First-principles data

formula, space group, theory, atomic volume [A^3/atom], experiment
ScAgZn2, F-43m, MS2, 16.4, -
Mg2Sc3Cu, No. 123, GGA-PBEsol, 20.7, -
Ga6PAs3Sb2, No. 156, r²SCAN, 24.3, -
ordered Mg0.5Hg0.5Si0.5Ge0.5As2, No. 82, r²SCAN, 24.3, -
MgSc2Ga, No. 123, GGA-PBEsol, 19.8, -
ordered CuS0.5Te0.5, No. 115, DFT-LDA, 19.9, -
molybdenum digermanide, No. 180, CHGNet 0.3.0 (machine-learned potential), 15.4, MoGe2 (Pnma): volume = 15.65 Å³/atom (diffraction)
GaAl3N3As, Pm, r²SCAN+D4, 13.0, -